Within HSE, AuNbI6 [Cc] is found to have a theoretical bandgap energy of 1.14 eV.
Within HSE, potassium tritelluride (K2Te3) [Pnma, #62] is found to have a theoretical bandgap energy of 1.26 eV.
Within r²SCAN, CaNiGeH [P4/nmm] is found to have an enthalpy of formation of -0.57 eV per atom.
Sr3Si2As4 [C2/c, #15] was studied in HSE, where its theoretical Eg^dir equals 1.54 eV.
Experiment gives Zr(HPO3)2 (P-3m1) a volume of 12.89 Å³/atom (diffraction). zirconium phosphite (Zr(HPO3)2) [P-3, #147] was studied in r2SCAN+rVV10, where its mean atomic volume equals 12.3 Å^3/atom.
Within r²SCAN, BiMg2AlO6 [C2/m, #12] is found to have a magnetization M of 0.00 μ_B/atom.
Sm3Bi2 [I4/mmm, #139] was studied in r²SCAN (remark: 4f moments left out), where its magnetization M equals 0.00 μ_B/atom.
D0a TaNi3 was studied in GGA-PBE, where its enthalpy of formation equals -0.36 eV per atom.
Within r2SCAN+rVV10, NaCuZr2S5 [C2/m, #12] is found to have an enthalpy of formation of -1.52 eV per atom.
Within r2SCAN+rVV10, silyl bromide (SiH3Br) [P2_1/c, #14] is found to have an enthalpy of formation of -0.24 eV per atom.
Fe15MoO24 [P3m1] was studied in r2SCAN+U, where its mean atomic volume equals 10.9 Å^3/atom.
KNaTe [Pnma] was studied in HSE, where its theoretical Eg^dir equals 2.89 eV.
KPd2Ge2 [I4/mmm, #139] was studied in r²SCAN, where its enthalpy of formation equals -0.39 eV per atom.
CsKH2 [P63/mmc] (start: HSE06) was studied in derived from G₀W₀@HSE06, where its one-shot GW bandgap correction ΔEg on top of HSE06 equals 1.78 eV.
KBaFe4P4 [Cmmm, #65] was studied in r²SCAN, where its site magnetic moment (max.) equals 2.55 μB, its magnetization equals 0.00 T, its modulus of the electron spin polarization P(EF) equals 0.0 % and its ferromagnetic stabilization energy relative to the lowest competing magnetic order equals -191 meV per magnetic atom.
Within r2SCAN+U, Ba2CeUO6 [C2/m, #12] is found to have a magnetization M of 0.00 μ_B/atom.
Within r2SCAN+rVV10, CuGaSiSe4 [I-4, #82] is found to have an enthalpy of formation of -0.52 eV per atom.
TaI3Br [P-1, #2] was studied in r2SCAN+rVV10, where its mean atomic volume equals 34.8 Å^3/atom.
GdMg2P2 [P-3m1] was studied in r²SCAN, where its K0 equals 77 GPa.
Within r2SCAN+rVV10, CsAgFe2Te4 [P2, #3] is found to have a theoretical bandgap energy of 0.23 eV.
RaFeF6 [C2/m, #12] was studied in r2SCAN+U (remark: the magnetic order is undecided), where its magnetization M equals 0.50 μ_B/atom.
Within r2SCAN+rVV10, GdInSe2 [R-3m, #166] is found to have an enthalpy of formation of -1.47 eV per atom.
La4Al5Si3H4 [Pmm2, #25] was studied in GGA-PBE, where its mean atomic volume equals 17.7 Å^3/atom.
CeNiGa6 [P4/mmm, #123] was studied in r²SCAN, where its site magnetic moment (max.) equals 0.98 μB and its modulus of the electron spin polarization P(EF) equals 0.0 %.
Ba2Rh3In [P6_3/mmc, #194] was studied in r²SCAN, where its theoretical density equals 8.76 g/cm³, its energy relative to competing phases equals 65 meV per atom, its E_coh equals 4.08 eV per atom and its N(EF) equals 0.53 per eV per atom.
Within rev-vdW-DF2, NaNbOCl4 [P1, #1] is found to have a theoretical difference between the minimum direct gap and the fundamental band gap of the freestanding monolayer of 0.01 eV, a single-layer E_vac − E_VBM (E_vac − EF for a metal) of 8.17 eV, a vacuum-level shift from one side of a freestanding layer to the other of 0.00 eV, a theoretical ΔEg (free-standing 1L − bulk) of 0.06 eV and a net magnetic moment per unit area of a freestanding monolayer of 0 μB per nm².
Sc5NiSi4 [Cmcm] was studied in r²SCAN, where its site magnetic moment (max.) equals 0.08 μB, its magnetization equals 0.04 T, its modulus of the electron spin polarization P(EF) equals 8 % and its ferromagnetic stabilization energy relative to the lowest competing magnetic order equals 1 meV per magnetic atom.
Within GGA-PBE, Lu2NiOs3 [R-3m] is found to have a theoretical density of 16.01 g/cm³, an E_coh of 6.77 eV per atom and a N(EF) of 0.58 per eV per atom.
Within PBEsol+DMFT at 600 K, paramagnetic, Ca2CoO4 [I4/mmm, #139] (double counting: following, kelvin: 600) is found to have a DMFT bandgap Eg in the PM phase of 0.0 eV, a m*/m_band (DMFT) of 3.0, a linear specific-heat coefficient γ (DMFT, per f.u.) of 44.8 mJ/(mol K²), a maximum persistent local magnetic moment along one axis in the paramagnetic state (DMFT) of 1.0 μB and a maximum DMFT instantaneous local moment √⟨m_z²⟩ of 1.59 μB.
CsCl-type LaIn [Pm-3m, #221] was studied in r²SCAN, where its theoretical bandgap energy equals 0.00 eV.
YBiCl6 [P-3, #147] was studied in r2SCAN+D4, where its theoretical density equals 4.32 g/cm³ and its energy relative to competing phases equals 9 meV per atom.
Within r²SCAN, BiOsTcO6 [P-31c, #163] is found to have an enthalpy of formation of -1.34 eV per atom.